DFT results

Formula & Space group & Case & Theory & Remark & Result & experiment \\
\hline
WMoC(001) & #14 & 12.1 Å thick film & DFT (PBEsol) & - & electronic DOS in a window of about ±0.2 eV centered on the Fermi energy 0.578 states/eV per atom & - \\
TiSiCO$_{6}$ & #3 & - & MACE-MPA-0 (machine-learned potential) & - & formation enthalpy -2.34 eV atom⁻¹ & - \\
ordered Sc$_{0.25}$In$_{0.25}$Al$_{0.5}$N(11$\bar{2}$0) & #156 & 5.0 Å thick film & r²SCAN+D3(BJ) & - & E$_{surf}$ 1.96 J m-2 & - \\
CsRbScTlCl6 & F-43m & - & B3LYP & doubtful: it includes the strain energy of another functional's geometry & energy relative to the composition-weighted average of Cs$_{2}$ScTlCl$_{6}$ and Rb$_{2}$ScTlCl$_{6}$ in their Fm$\bar{3}$m forms 0.053 meV atom⁻¹ & - \\
ordered In$_{0.25}$Al$_{0.75}$N & #156 & neutral nitrogen vacancy ($\mathrm{V_{N}}$) (site 2 of 4), 32-atom supercell, referenced to the pure elements & revPBE+D3(BJ) & doubtful: it includes the strain energy of another functional's geometry & energy of formation 4.63 eV & - \\
TiMo & #65 & - & DFT-LDA & - & electronic DOS in a window of about ±0.2 eV centered on the Fermi energy 1.057 states/eV per atom; average Fermi velocity 4.914 10⁵ m/s & - \\
YGa2Al3N6 & Cm & neutral Ga-on-Al antisite (site 1 of 3), 36-atom cell, from the pure elements & DFT (PBEsol) & doubtful: it includes the strain energy of another functional's geometry & energy of formation 1.78 eV & - \\
V$_{2}$Mn(0001) & #164 & 10.4 Å thick film & DFT (PBE) & doubtful & work function 3.69 eV & - \\
NbZn$_{3}$ & - & (111) film, ca. 9 Å thick, outermost zinc exchanged for silver & DFT-LDA & - & electronic DOS in a window of about ±0.2 eV centered on the Fermi energy 0.817 states/eV per atom & - \\
LaPd2Sb2 & P4/nmm & (100) surface, 4.6 Å film & DFT (PBEsol) & - & E$_{surf}$ 0.79 J m-2 & - \\
rock-salt indium nitride & - & - & DFT-LDA & doubtful & electronic DOS in a window of about ±0.2 eV centered on the Fermi energy 0.030 states/eV per atom & - \\
NbPSe & #71 & - & DFT (r2SCAN) & - & electronic DOS in a window of about ±0.2 eV centered on the Fermi energy 0.421 states/eV per atom & - \\
AlN & F-43m & neutral H interstitial, 54-atom cell & DFT (PBE) & doubtful & total magnetization of the cell 0.333 Bohr magnetons; maximum site-projected spin moment 0.001 Bohr magnetons & - \\
akimotoite (magnesium metasilicate) & - & (0001) face, 9.1 Å thick film & rigid-ion Morse (force field) & - & E$_{surf}$ 1.51 J m-2 & - \\
ordered Hf$_{0.25}$Zr$_{0.75}$SnSe$_{4}$ & - & sheet & DFT (PBEsol) & - & mean nearest-neighbour distance 2.679 Å; geometric thickness (center to center of the outermost atoms) 3.196 Å; a-axis lattice constant 13.36 Å; b 14.84 Å; avg. distance from Hf to its 6 NNs 2.665 Å; avg. distance from Zr to its 6 NNs 2.688 Å & - \\
ditantalum nitride(110) & #141 & 7.7 Å thick film & DFT-LDA & - & theoretical VBM–CBM gap 0.00 eV & bulk Ta2N (hexagonal, P63/mmc): band gap 0 eV (metallic, no gap) \\
wurtzite aluminum phosphide(10$\bar{1}$0) & #186 & 6.7 Å thick film & DFT-LDA & - & theoretical E$_{g}$ (direct) 2.053 eV & bulk AlP (zincblende, F-43m): smallest direct gap 3.62 eV (298 K) \\
BaSnS$_{2}$ & #14 & strontium atom occupying a barium lattice site ($\mathrm{Sr_{Ba}}$), sublattice concentration 1/8 & PBE+D3(BJ) & doubtful: it includes the strain energy of another functional's geometry & substitution energy E$_{sub}$ 0.04 eV & - \\
SnSiO4 & P-421m & (100) surface, 6.8 Å film & DFT (PBE) & - & ionization potential 7.65 eV & - \\
ω-titanium(10$\bar{1}$0) & - & 5.1 Å thick film & EAM (force field) & - & E$_{surf}$ 1.19 J m-2 & Ti (P63/mmc): mean surface energy 1.7 J/m² \\
ordered Mg$_{0.25}$Zn$_{0.75}$O & #6 & - & DFT (PBE) & - & theoretical width of the largest electronic gap close to E$_{F}$ 1.314 eV; theoretical gap between the highest occupied and lowest unoccupied levels 1.314 eV & Mg0.25Zn0.75O (alloy, P63mc): band gap 3.83 eV (film, optical absorption) \\
AuSn4 & C2/c & neutral O interstitial, 30-atom cell & DFT (r2SCAN) & - & maximum host-atom displacement 0.441 Å & - \\
perovskite barium zirconium sulfide(001) & - & 3.5 Å thick film & DFT (PBEsol) & - & E$_{surf}$ 0.89 J m-2 & - \\
Sn3SeTe2 & P-3m1 & neutral Sn vacancy (next to 6 Te), 24-atom cell, from the pure elements & DFT (PBE) & doubtful: it includes the strain energy of another functional's geometry & energy of formation 0.28 eV & - \\
FeCoPtNi(110) & #25 & 8.4 Å thick film & DFT (PBEsol) & - & electronic DOS in a window of about ±0.2 eV centered on the Fermi energy 1.040 states/eV per atom; spin polarization near the Fermi level -63.75 %; maximum site-projected spin moment 2.897 Bohr magnetons & - \\
cupric oxide(101) & #131 & 5.1 Å thick film & DFT (PBE) & - & E$_{surf}$ 0.46 J m-2 & - \\
In$_{3}$Al$_{2}$GaS$_{3}$Se$_{3}$ & - & sheet & DFT (r2SCAN) & - & mean nearest-neighbour distance 2.482 Å; geometric thickness (center to center of the outermost atoms) 4.989 Å; a-axis lattice constant 6.609 Å; avg. distance from Ga to its 4 NNs 2.547 Å; avg. distance from Al to its 4 NNs 2.507 Å & - \\
ordered Mg$_{0.2}$Cd$_{0.8}$Se & #8 & - & HSE06@PBE & - & theoretical VBM–CBM gap 1.50 eV & - \\
Pb$_{3}$S$_{2}$Se & #2 & arsenic atom occupying a sulfur lattice site ($\mathrm{As_{S}}$) (site 3 of 3), sublattice concentration 1/12 & DFT (r2SCAN) & doubtful & substitution energy E$_{sub}$ 1.70 eV & - \\
delta-molybdenum mononitride & #186 & sulfur atom occupying a nitrogen lattice site ($\mathrm{S_{N}}$) (site 2 of 2), sublattice concentration 1/16 & DFT (PBE) & - & electronic DOS in a window of about ±0.4 eV centered on the Fermi energy 0.434 states/eV per atom & - \\
ordered GaP$_{0.25}$As$_{0.75}$(010) & #8 & 8.0 Å thick film & HSE06@PBE & - & EA 3.69 eV & - \\
1T-SnSe2 & P-3m1 & sheet, 1 layer & PBEsol+D3 & - & ionization potential 5.94 eV & - \\